chalcopyrite CdGeAs2 [I-42d]; DFT-PBE; calculated energy band gap: 0.00 eV; vs observed: band gap = 0.57 eV
filled skutterudite CeFe4P12 [Im-3], on the r2SCAN structure; G₀W₀@r2SCAN; calculated energy band gap: 0.75 eV; vs observed: band gap = 0.13 eV (filled skutterudite, single crystal, fit to activated behaviour)
rock-salt SrTe; r2SCANh; calculated energy band gap: 2.66 eV; vs observed: smallest direct gap = 3.6 eV (optical spectroscopy)
Ruddlesden-Popper Sr2TiO4; BEEF-vdW; calculated energy band gap: 1.99 eV; vs observed: optical gap = 3.46 eV (from a Tauc plot for an indirect gap, at an unstated temperature, by diffuse reflectance, on a powder)
monoclinic Ga2S3; r2SCAN0; calculated energy band gap: 4.02 eV; vs observed: band gap = 3.4 eV
elpasolite Cs2NaBiCl6; BLYP; calculated energy band gap: 3.65 eV; vs observed: optical gap = 3.42 eV (UV-vis absorption)
B6O [R-3m]; DFT-PBE; calculated energy band gap: 1.88 eV
jamesonite Pb4FeSb6S14; PBE0; calculated energy band gap: 2.54 eV
TaCl3 [C2/m, No. 12]; revTPSS; calculated energy band gap: 0.46 eV
SbSBr [Pnma, No. 62], geometry: r2SCAN-rVV10; DD-r2SCANH with spin-orbit coupling; calculated energy band gap: 2.55 eV; vs observed: band gap = 2.22 eV (SbSI type)
cubic spinel ZnGa2O4, r²SCAN-relaxed geometry; PBE0; calculated energy band gap: 5.11 eV
alpha-NaVO3; DFT-HSE06; calculated energy band gap: 5.02 eV; vs observed: band gap = 3.1 eV (powder, 295 K, diffuse reflectance)
Li2SiO3 [Cmc2_1, No. 36], r²SCAN-relaxed geometry; G₀W₀@PBE; calculated energy band gap: 8.63 eV
MgTe2O5 [Pbcn, No. 60]; revPBE; calculated energy band gap: 2.48 eV
CsHoZnTe3 [Cmcm, No. 63], geometry: r2SCAN-rVV10; LC-ωPBE (remark: 4f levels left out); calculated energy band gap: 6.34 eV; vs observed: band gap = 2.12 eV (approximate value)
brucite Mg(OH)2 [P-3m1, No. 164]; vdW-DF3-opt2; calculated energy band gap: 4.40 eV